Computed values

cubic HfZr6Zn [Pm-3] by r2SCAN -> formation energy from the elements 0.03 eV atom⁻¹
orthorhombic Sr6Mn3FeO14 [Amm2] by r2SCAN+U -> formation energy from the elements -2.59 eV atom⁻¹
monoclinic CsPO3 [P2_1/c] by r2SCAN -> formation energy from the elements -2.45 eV atom⁻¹ [measured: formation enthalpy -1241 kJ/mol (298.15 K, National Bureau of Standards evaluation)]
monoclinic Na3Sc2PaS6 [C2/m] by r2SCAN -> formation energy from the elements -1.90 eV atom⁻¹
tetragonal BaZnH4 [I4_1/amd] by r2SCAN -> formation energy from the elements -0.41 eV atom⁻¹
trigonal Eu3P6O6N8 [P-3] by r2SCAN -> formation energy from the elements -1.74 eV atom⁻¹
tetragonal RaLa2Mn2O7 [I4/mmm] by r2SCAN+U -> formation energy from the elements -2.97 eV atom⁻¹
orthorhombic Rb2Th2S5 [Cmce] by r2SCAN+rVV10 -> formation energy from the elements -2.08 eV atom⁻¹